Os2ReYSi2 (space group Cmmm, no. 65), at 4.5 GPa | DFT-LDA | density of states within about 0.2 eV of the Fermi energy: 0.703 states/eV per atom
MoWS2Se2 (space group P3m1, no. 156), uniaxial [11-20] strain of -1% | PBE+D3(BJ) | lattice parameter a: 3.210 angstrom | lattice parameter c: 12.42 angstrom | density: 7.562 g cm⁻³ | mean distance to the closest neighbouring atom: 2.443 angstrom | distance from sulfur to the closest atom in its first coordination shell: 2.398 angstrom | d_max from S to its first coordination shell: 2.414 angstrom
rock salt lead selenide (space group Fm-3m, no. 225) | r2SCAN meta-GGA | density: 8.061 g cm⁻³ | mean distance to the closest neighbouring atom: 3.089 angstrom | lattice parameter a: 6.178 angstrom | average Pb-site bond length (6 nearest neighbors): 3.089 angstrom; vs expt.: density = 8.274 g/cm³ (NaCl type, 300 K), a = 6.125 Å (cubic)
Al2In4B2Sb3As5 (space group C2, no. 5) | PET-OMAD-S+D3(BJ) (machine-learned potential) | G_Hill: 29.99 GPa | polycrystalline Young's modulus (Hill): 78.25 GPa | configurational energy (Amm2 ordering taken as zero): 0.195 meV/atom | VRH Poisson's ratio: 0.305 | calculated Vickers hardness (empirical relation): 4.528 GPa | longitudinal wave velocity of the polycrystalline aggregate: 4.394 km s⁻¹
zinc blende ZnS (space group F-43m, no. 216), (001) biaxial strain, ε_∥ = +3%, ε_⊥ = 0 | PBE+D3 | computed E_gap: 1.77 eV; vs expt.: unstrained ZnS (sphalerite, F-43m): band gap = 3.7 eV (0 K)
rock-salt ThC (space group Fm-3m) | DFT (PBEsol) | elastic constant C44: 78.38 GPa | VRH Poisson's ratio: 0.272 | longitudinal wave velocity of the polycrystalline aggregate: 4.727 km s⁻¹ | transverse sound velocity v_t of the polycrystalline aggregate: 2.644 km s⁻¹ | Debye temperature (elastic): 330.7 K; vs expt.: Debye temperature = 262 K (calorimetric, heat capacity)
B2NSb (space group P-6m2) | vdW-DF-C09 (remark: without LO-TO splitting) | highest optical phonon frequency at Γ: 1043 1/cm
PbMgSSe (space group R3m) | SevenNet-l3i5 (machine-learned potential) | formation energy: -0.89 eV atom⁻¹
TaFeLaKO6 (space group F-43m, no. 216) | DFT (PBEsol) (remark: doubtful: the cells may be in different spin or electronic states, so their differences needn't come from the stated change) | density of states within about 0.2 eV of the Fermi energy: 0.235 states/eV per atom | spin polarization near the Fermi level: 7.12 % | highest spin magnetic moment among all atomic sites: 3.789 Bohr magnetons
ZnCdMgO3 (space group P3m1, no. 156), +4.5% uniaxial deformation along [0001], cell otherwise fixed | DFT (PBE) | mean distance to the closest neighbouring atom: 2.062 angstrom | distance from cadmium to the closest atom in its first coordination shell: 2.213 angstrom | d_max from Cd to its first coordination shell: 2.295 angstrom
MoW3Se8 (space group P-6m2, no. 187) | GFN1-xTB (tight binding) | computed E_gap: 1.10 eV
Na2PdF6 (space group Fm-3m) | DFT (PBEsol) | minimum optical phonon frequency ω_min at the Γ point (imaginary modes negative): -116.3 1/cm
Sb2SeTe2, 2D slab | r2SCAN+D3(BJ) (remark: doubtful) | valence band maximum below the vacuum level: 5.11 eV
SnCd4SeTe4 (space group P4mm, no. 99) | rev-vdW-DF2 (remark: doubtful: the cell's symmetry or starting geometry may have kept it from a lower structure) | formation energy: 0.00 eV atom⁻¹
Li4FeOsO6 (space group C2) | r2SCAN meta-GGA | net spin moment: 0.17 μB/atom
Sn2LaKO6 (space group I-42m, no. 121) | DFT (PBE) | CBM effective mass: 0.31 m_0